At the GGA-PBE level, hexagonal SrZnSn in P6_3/mmc shows a volume of 28.7 Å^3/atom.

According to r²SCAN, rhombohedral PdIrF6 in R-3 has a calculated smallest direct gap of 0.47 eV.

At the r²SCAN level, monoclinic NaPr2OsO6 in P2_1/c shows a volume of 13.2 Å^3/atom. Experimentally, it has a volume of 13.06 Å³/atom (294 K, diffraction).

At the GGA-PBE level, MnFe2P2 in I4/mmm shows a largest site-resolved magnetic moment of 3.81 μB, a μ0M of 0.69 T, a magnitude of the spin polarization at the Fermi level of 21 % and a lowest energy among non-FM spin configurations, referenced to FM of 61 meV per magnetic atom.